First-principles data

Task: estimate the DFT-PBEsol result for Ag3 Ga1 Pd4 [I4/mmm].
Answer: atomic volume 15.2 A^3/atom

Q: What does DFT-HSE06 give for RbBrF6 [R-3m]?
A: The atomic volume is 17.3 A^3/atom.

Task: estimate the DFT-r2SCAN result for MnCu3O4 [Fmmm].
Answer: atomic volume 11.1 A^3/atom

Task: estimate the DFT-r2SCAN result for hcp Cu [P63/mmc].
Answer: atomic volume 11.5 A^3/atom
Experimentally, Cu (Fm-3m) has a volume of 11.79 Å³/atom (293 K, diffraction).

Q: What does DFT-r2SCAN give for hR24-WB3 [R-3m]?
A: The atomic volume is 9.1 A^3/atom.

Q: What does DFT-r2SCAN give for Ti3Ru4Al [Pmmm]?
A: The atomic volume is 14.1 A^3/atom.

Q: What does DFT-HSE06 give for F6 Fe1 Y1 [Fm-3m]?
A: The atomic volume is 17.3 A^3/atom.

Task: estimate the DFT-PBEsol result for Cs2PdBi2 [Cmcm].
Answer: atomic volume 39.5 A^3/atom

Task: estimate the DFT-PBEsol result for V2PdAg [C2/m].
Answer: atomic volume 14.1 A^3/atom

Q: What does DFT-r2SCAN give for Al4 O12 Ti2 Zr1 [R-3]?
A: The atomic volume is 9.8 A^3/atom.

Task: estimate the DFT-PBEsol result for Br5 Cs1 Rb4 [I4/mmm].
Answer: atomic volume 41.5 A^3/atom

Q: What does DFT-PBEsol give for Zr4ZnInC2 [Amm2]?
A: The atomic volume is 17.3 A^3/atom.

Task: estimate the DFT-PBEsol result for Ca1 Sb1 Sc1 [I4/mmm].
Answer: atomic volume 26.6 A^3/atom

Q: What does vdW-DF3-opt1 give for MgZnTi2O6 [R3]?
A: The atomic volume is 10.3 A^3/atom.

Task: estimate the HSE12s result for Al4 Co1 Ir1 Rh1 [Amm2].
Answer: atomic volume 13.9 A^3/atom

Task: estimate the MACE-MPA-0+D3(BJ) (machine-learned potential) result for GaAl2N3 [Cc].
Answer: atomic volume 10.8 A^3/atom

Task: estimate the r²SCAN+D3(BJ) result for S1 Se1 Sn1 [C2/c].
Answer: atomic volume 24.7 A^3/atom

Task: estimate the DFT-r2SCAN result for Cu3 Zn1 [P63/mmc].
Answer: atomic volume 11.9 A^3/atom

Task: estimate the DFT-r2SCAN result for Cd5 S1 Se3 Te1 [Cm].
Answer: atomic volume 23.6 A^3/atom

Q: What does DFT-PBEsol give for Cu1 Ge1 P1 S1 [R3m]?
A: The atomic volume is 18.4 A^3/atom.

Task: estimate the CHGNet 0.3.0 (machine-learned potential) result for In1 Pd2 Si1 Sr1 [P4/nmm].
Answer: atomic volume 21.0 A^3/atom

Task: estimate the DFT-r2SCAN result for Co5PdCu2O2 [I4/mmm].
Answer: atomic volume 11.7 A^3/atom

Q: What does DFT-PBEsol give for As1 Te1 U1 [P4/nmm]?
A: The atomic volume is 23.9 A^3/atom.
When it is measured, the volume is 25.36 Å³/atom (diffraction).

Q: What does DFT-HSE06 give for Cd2 Mg2 S2 Se1 Te1 [P4/mmm]?
A: The atomic volume is 22.0 A^3/atom.

Task: estimate the DFT-r2SCAN result for Na2 Se4 Ta1 V1 [P-6m2].
Answer: atomic volume 19.6 A^3/atom

Task: estimate the DFT-PBEsol result for Ga1 In4 Te5 [Immm].
Answer: atomic volume 28.3 A^3/atom

Q: What does DFT-r2SCAN give for Pb1 Se1 [P63/mmc]?
A: The atomic volume is 29.6 A^3/atom.
As measured, Pb1 Se1 (Fm-3m) has a volume of 28.71 Å³/atom (diffraction).

Task: estimate the N12 result for Ga1 In3 Pt2 [Pn-3m].
Answer: atomic volume 20.7 A^3/atom

Task: estimate the DFT-HSE06 result for Co1 Fe13 Ir2 [P4/mmm].
Answer: atomic volume 12.5 A^3/atom

Q: What does DFT-HSE06 give for La8 S9 Te3 [C2]?
A: The atomic volume is 33.4 A^3/atom.

Q: What does DFT-r2SCAN give for Sn2SiN4 [Imma]?
A: The atomic volume is 11.5 A^3/atom.

Q: What does DFT-PBEsol give for Be1 Hg4 Te5 [Cm]?
A: The atomic volume is 31.5 A^3/atom.